Simulation summary

Calculations on Sb replacing Sn in kesterite copper zinc tin sulfide (1 out of 4) with LAK yield a theoretical widest DOS gap near the Fermi level EF of 0.275 eV and a theoretical HOMO-LUMO gap of 0.000 eV.

Calculations on O replacing C in Hf₄C₃N (Pm3̄m, cubic) (1 out of 12) with GGA-PBE (remark: doubtful) yield a ΔE_sub of -3.51 eV.

Calculations on Ge₃Sn₃Si₂ (Cm, monoclinic) with PW91 (remark: doubtful: it includes the strain energy of another functional's geometry) yield a formation enthalpy of 0.16 eV per atom.

With PET-MAD-S 1.6+D3(BJ) (machine-learned potential), we obtain for Cd₃ZnTeS₃ (R3m, rhombohedral) a formation enthalpy of -0.78 eV per atom.

Calculations on a sheet of SnSTe with PBE+D3(BJ) yield an electron work function of 5.11 eV.

Calculations on a neutral Ni vacancy defect (4-fold site) in Ni₃S₄ (trinickel tetrasulfide) (I4₁/amd, tetragonal) (28-atom host supercell) with r²SCAN+rVV10 yield a density of states N(E) averaged over approximately EF ± 0.4 eV of 0.523 states/eV per atom.

Calculations on the (112̄0) surface of Mg₃SSe₂ (P3m1, trigonal) (d_slab = 8.3 Å) with PBE0@PBE yield a theoretical direct gap Eg,dir of 4.591 eV.

With r²SCAN+D3(BJ), we obtain for neutral antisite Sn on the S sublattice (site 3 of 3) in Hf₂SnS₆ (P3̄m1, trigonal) (36-atom supercell, referenced to the pure elements) a formation enthalpy of 4.66 eV.

Calculations on ZnN₄H₈Br₂ (C2/m, monoclinic) with r²SCAN yield an a of 9.303 Å, a lattice constant b of 8.252 Å and a length of lattice vector c of 4.182 Å.

Calculations on the (001) surface of rock-salt rubidium chloride (d_slab = 16.4 Å) with LDA yield an ionization energy of 6.27 eV.

Calculations on a sheet of CdCl₂ (cadmium(II) chloride) (R3̄m, rhombohedral) (1L nanosheet) with HSE06@PBE yield a theoretical direct gap Eg,dir of 5.242 eV. In the lab, bulk CdCl2 (R-3m) shows a band gap of 6.4 eV (single crystal, near-normal-incidence reflectance).

With LDA, we obtain for TiS2 (P-3m1) (remark: doubtful: it includes the strain energy of another functional's geometry) a formation enthalpy of -1.48 eV per atom. When TiS2 (P-3m1) is measured, the formation enthalpy is -407 kJ/mol (powder, thermochemical tables of Kubaschewski et al.).

With optB88-vdW, we obtain for WMoTeSSe₂ (Pm, monoclinic) (remark: doubtful: it includes the strain energy of another functional's geometry) a formation enthalpy of -0.55 eV per atom.

Calculations on N replacing O (site 2 of 6) in Ga₄SnSiO₁₀ (Amm2, orthorhombic) (dopant: N, 5%) with r²SCAN yield a net spin magnetization integrated over the cell of 1 Bohr magnetons and a maximum spin magnetic moment on a single atom of 0.596 Bohr magnetons.

With WC, we obtain for the (0001) surface of InC (P6₃/mmc, hexagonal) (d_slab = 7.5 Å) an electron work function of 4.49 eV.

With GGA-PBEsol, we obtain for the (010) surface of marcasite-type nickel diantimonide (d_slab = 12.6 Å) an electron work function of 4.54 eV.